PET-OMAD-S (machine-learned potential) gives Ge2Sb2S5 (Cm, No. 8) (uniaxially strained by +1.6% along [001]) a volume of 22.7 Å³ per atom.
PBEsol gives ZnTlGaO4 (R3m) (+2% uniaxial strain along [11-20]) (remark: doubtful: the gap is so narrow that the bands may be inverted) a hole mass (harmonic mean over directions) of 1.918 m_e.
PBE gives TlGaBi2 (P4/mmm) (-1.6% uniaxial strain along [100]) a density of states within about 0.2 eV of the Fermi level of 0.475 states/eV per atom and a uniaxial stress, positive in tension of -0.281 GPa.
PBEsol gives NiY2SiS6 (P4/mmm, No. 123) a formation energy of -0.94 eV per atom.
PET-OMat-S (machine-learned potential) gives a 2D sheet of ZnCdF4 (+2.4% uniaxial strain along the shortest lattice vector) an energy relative to the unstrained cell of 1.965 meV/atom and a uniaxial stress, positive in tension of 0.808 N/m.
PBEsol predicts that a 2D sheet of C (biaxial in-plane strain ε = +1%) has an energy relative to the unstrained cell of 5.420 meV/atom and a mean in-plane stress, positive in tension of 4.069 N/m.
WC gives BiSn2Ni6Sb (Pmm2, No. 25) a density of states within about 0.2 eV of the Fermi level of 0.536 states/eV per atom.
PBE+D3(BJ) gives Re2SSe3 (P3m1, No. 156) (same cell size and shape as W2SSe3) a mean distance to the nearest neighbour of 2.482 Å and a mean distance from the Re site to its 6 nearest neighbours of 2.503 Å.
PBEsol gives Zr2HgCdS6 (R32, No. 155) (-0.8% equibiaxial strain in (0001)) (remark: doubtful) a hole mass (harmonic mean over directions) of 0.621 m_e.
PBE+D2 predicts that AlLiSi2N4 (I-4, No. 82) (remark: doubtful: it includes the strain energy of another functional's geometry) has a formation energy of -1.34 eV per atom.
PBE predicts that Sb3Se4Br (C2/m) has a mean electron effective mass of 0.25 electron masses.
r2SCAN+D3(BJ) predicts that realgar (AsS) (strained +5.4% in shear between [010] and [001]) has a mean distance to the nearest neighbour of 2.238 Å, a shortest distance from S to its first shell of neighbours of 2.236 Å and a longest distance from S to its first shell of neighbours of 2.255 Å.
r²SCAN gives Al2Ba3Si2 (Immm, No. 71) a longest distance from Al to its first shell of neighbours of 2.602 Å.
Experimentally, InP (F-43m) has a volume of 25.41 Å³/atom (diffraction). PBE predicts that InP (P63/mmc) has a volume of 21.6 Å³ per atom.
RPBE predicts that LaSc3O6 (R3, No. 146) (remark: without LO-TO splitting) has a highest zone-center phonon frequency of 624 cm⁻¹.
PBE+D3(BJ) predicts that TaScSe2Te2 (P-6m2, No. 187) has a formation energy of -0.71 eV per atom.